DFT (PBEsol) gives Au$_3$Sn$_6$Bi$_2$Sb [C2/m] a V/N of 25.8 Å3/atom.
Measurements on CsAgBr2 (Cmcm) find a volume of 33.86 Å³/atom (diffraction). DFT (r2SCAN) predicts that CsAgBr$_2$ [R-3m] has a V/N of 33.7 Å3/atom.
PET-OMat-S (machine-learned potential) gives CsRbLiAlH$_6$ [P3m1] a V/N of 15.8 Å3/atom.
DFT (r2SCAN) gives Y$_4$Ru$_3$Pd [P4/mmm] a V/N of 19.9 Å3/atom.